With RPBE+D3, we obtain for trigonal CdCuO2 [P3m1] (+1.6% strain applied along the [0001] axis) an electronic density of states near the Fermi level (within about 0.2 eV) of 0.618 states/eV per atom, a spin polarisation in the vicinity of the Fermi level of -35.18 % and a highest spin magnetic moment among all atomic sites of 0.490 Bohr magnetons.
Calculations on trigonal InGa3Se4 [P3m1] (-0.5% equibiaxial strain in (0001)) with SevenNet-l3i5+D3(BJ) (machine-learned potential) (remark: without LO-TO splitting) yield a highest phonon wavenumber at q = 0 (without LO–TO splitting) of 281 1/cm.
With PBEsol, we obtain for tetragonal YAg2P2 [I4/mmm] an atomic volume of 18 Å^3/atom.
Calculations on trigonal Hg2SSe [P3m1] (-3.6% equibiaxial strain in (0001)) with HSE06 yield a theoretical energy gap of 0.0 eV.
With PBE, we obtain for hexagonal Co2AgPd [P-6m2] (-1.6% strain applied along the [1-100] axis) an atomic volume of 14 Å^3/atom.
With LDA, we obtain for rhombohedral Li2NbAsO6 [R3] an atomic volume of 10 Å^3/atom.
Calculations on a sheet of GeSe2 (on the lattice of TiSe2) with PBEsol yield a work function φ of 5.2 eV.
Calculations on TaN [P63mc] with PW91 yield an electronic density of states near the Fermi level (within about 0.2 eV) of 0.213 states/eV per atom and an average band velocity magnitude at E_F of 2.968 10⁵ m/s.
With LDA, we obtain for trigonal GaAlAs2 [P3m1] a K_0 of 74 GPa.
In experiments on NbP (tetragonal, I41md), the density is 6.54 g/cm³ (theoretical density). Calculations on hexagonal NbP [P-6m2] with PBEsol yield a ρ of 6.609 g/cc, an average nearest-neighbor distance of 2.523 Å, a unit cell dimension a of 3.290 Å, a c of 3.320 Å and a shortest interatomic distance involving Nb of 2.523 Å.
With RPBE, we obtain for trigonal AgCoCuBi [P3m1] an electronic density of states near the Fermi level (within about 0.2 eV) of 0.784 states/eV per atom, an average band velocity magnitude at E_F of 2.563 10⁵ m/s, a spin polarisation in the vicinity of the Fermi level of -35.37 % and a highest spin magnetic moment among all atomic sites of 1.038 Bohr magnetons.
With r²SCAN, we obtain for orthorhombic WTiS4 [Imma] (under 20 GPa) (remark: doubtful: the average over energy may be far from the value at the Fermi level itself, and can even change the other way) an electronic density of states near the Fermi level (within about 0.4 eV) of 0.412 states/eV per atom.
Calculations on cubic LiH [Fm-3m] (-1.6% strain applied along the [111] axis) with PBEsol yield an E_strain of 0.834 meV/atom and a uniaxial stress (+ tensile, − compressive) of -1.641 GPa.
With PBE0, we obtain for tetragonal Ga4P2AsSb [P-42m] a theoretical energy gap of 1.6 eV.
With PBE+U, we obtain for orthorhombic Cu2FeSiTe4 [Fmm2] a magnetization M of 0.0 Bohr magnetons per atom.
Calculations on cubic MgCu4Sn [F-43m] with PET-OMat-S (machine-learned potential) yield an atomic volume of 15 Å^3/atom.
Calculations on rhombohedral InGaS3 [R3c] (-1.5% equibiaxial strain in (0001)) with r²SCAN yield an atomic volume of 20 Å^3/atom.
Calculations on orthorhombic Mo2RuCuAl8 [Pmm2] (+1% equibiaxial strain in (001)) with PBEsol yield an electronic density of states near the Fermi level (within about 0.4 eV) of 0.476 states/eV per atom, an E_strain of 3.140 meV/atom and a mean in-plane stress σ_∥ (positive = tensile) of 2.910 GPa.
Calculations on cubic Cs4CdPb3Br12 [Im-3m] with PET-OMat-S+D3(BJ) (machine-learned potential) yield an atomic volume of 40 Å^3/atom.
In experiments on MnTiO3 (R-3), the volume is 10.89 Å³/atom (diffraction). Calculations on MnTiO3 [R3c] with PBEsol yield an atomic volume of 10 Å^3/atom.
With r²SCAN, we obtain for Mg4HfSiO8 [C2/m] (at 12 GPa) a unit cell dimension a of 10.08 Å, a b-axis lattice constant of 5.766 Å, a c of 5.861 Å, a ρ of 5.147 g/cc, an average nearest-neighbor distance of 1.865 Å and a shortest Si nearest-neighbour distance of 1.771 Å.
With PBE+U, we obtain for an ultrathin sheet of NiBrI (lattice fixed to that of NiClI) a highest spin magnetic moment among all atomic sites of 1.703 Bohr magnetons.
In the lab, PtHg4 (Im-3m) shows a formation enthalpy of -82 kJ/mol, or -0.17 eV/atom (quoted). Calculations on cubic PtHg4 [Im-3m] with PBEsol yield a formation energy per atom of -0.1 eV per atom.
Calculations on orthorhombic RbPbI2Br [Pmmm] (under 8 GPa) with SCAN yield an electron effective mass m* of 0.22 mₑ.